Computed values

PBEsol predicts that chalcostibite CuSbS2 (space group Pnma) has a formation energy per atom of -0.29 eV/atom. Measurements on it find a formation enthalpy of -126.9 kJ/mol (powder, 298 K, EMF with a Cu+ solid electrolyte).
PBEsol gives In3GaP2Sb2 (space group P3m1) a formation energy per atom of -0.10 eV/atom.
PBEsol gives ScIn3Ga4O12 (space group C2/m, #12) a formation energy per atom of -2.03 eV/atom.
PET-OMAD-S (machine-learned potential) predicts that TiNb4Ge3 (space group I4/mcm, #140) has a formation energy per atom of -0.60 eV/atom.